{"compound": "Ru2Cu", "space_group": "P4/mmm", "method": "PBEsol", "density of electronic states g(E) within roughly 0.2 eV on either side of the Fermi level [states/eV per atom]": 1.455, "C11 [GPa]": 332.6, "C12 [GPa]": 13.03, "C13 [GPa]": 217.1, "C33 [GPa]": 336.0, "C44 [GPa]": 110.0}
{"compound": "W3MoSe8", "system": "sheet", "method": "HSE06@PBE", "electron affinity (EA) [eV]": 3.2}
{"compound": "ordered W0.5Mo0.5N", "space_group": "No. 164", "method": "r2SCAN", "density of electronic states g(E) within roughly 0.2 eV on either side of the Fermi level [states/eV per atom]": 0.417, "avg. Fermi velocity vF [10⁵ m/s]": 7.672}
{"compound": "scandium aluminate", "space_group": "No. 155", "system": "+2.4% [0001] uniaxial strain", "method": "PET-OMat-S (machine-learned potential)", "energy difference ΔE with respect to the unstrained lattice [meV per atom]": 4.739, "σ (uniaxial, tension positive) [GPa]": 6.176}
{"compound": "Bi2FeAlO6", "space_group": "No. 146", "system": "+3% [0001] uniaxial strain", "method": "PW91", "remark": "doubtful", "hole effective mass (harmonic mean over directions) [m_0]": 4.938}
{"compound": "CaBaSn2O6", "space_group": "P4/mmm", "method": "SevenNet-l3i5+D3(BJ) (machine-learned potential)", "bulk elastic modulus [GPa]": 148}
{"compound": "GaInO3", "space_group": "No. 155", "system": "-0.75% [0001] uniaxial strain", "method": "r2SCAN", "remark": "doubtful", "hole effective mass (harmonic mean over directions) [m_0]": 2.591}
{"compound": "Sr3Nb2VO9", "space_group": "No. 164", "method": "PBE+U", "highest spin moment of any atom [μB]": 2.380}
{"compound": "FeMnB", "space_group": "Fmmm", "method": "LDA", "magnetization M [Bohr magnetons per atom]": 0.5}
{"compound": "KScSn2O6", "space_group": "Pmm2", "method": "PET-OMat-S (machine-learned potential)", "V/N [A^3/atom]": 14}
{"compound": "ordered Hf0.25Ti0.75S2", "space_group": "No. 123", "system": "P = 5 GPa", "method": "PBEsol", "remark": "doubtful", "density of electronic states g(E) within roughly 0.4 eV on either side of the Fermi level [states/eV per atom]": 0.665, "spin polarisation in the vicinity of the Fermi level [%]": 32.14}
{"compound": "Ca6N2SbAs", "space_group": "No. 225", "system": "ε_biax = +1.2% in the (110) plane", "method": "PBE", "energy difference ΔE with respect to the unstrained lattice [meV per atom]": 2.629, "⟨σ∥⟩ (tension positive) [GPa]": 1.608}
{"compound": "Sn2PNCl2", "system": "atomically thin sheet", "method": "MACE-MPA-0 (machine-learned potential)", "formation energy [eV atom⁻¹]": -0.2}
{"compound": "ordered Mg0.5Zn0.5O", "space_group": "No. 6", "system": "+2% biaxial (010) strain at constant perpendicular cell length", "method": "PBEsol", "mean distance to the closest neighbouring atom [angstrom]": 1.995, "minimum distance from Zn to its nearest neighbors [angstrom]": 1.993, "d_max from Zn to its first coordination shell [angstrom]": 2.027}
{"compound": "CdZn3O4", "space_group": "P3m1", "system": "+1.5% uniaxial strain along [0001]", "method": "HSE06@PBE", "calculated direct gap Eg,dir [eV]": 1.693, "measured": "CdZn3O4 (alloy, P63mc): band gap = 2.46 eV (film, near-band-edge luminescence)"}
{"compound": "hcp Li", "space_group": "P63/mmc", "method": "AM05", "density of electronic states g(E) within roughly 0.2 eV on either side of the Fermi level [states/eV per atom]": 0.490, "avg. Fermi velocity vF [10⁵ m/s]": 7.859}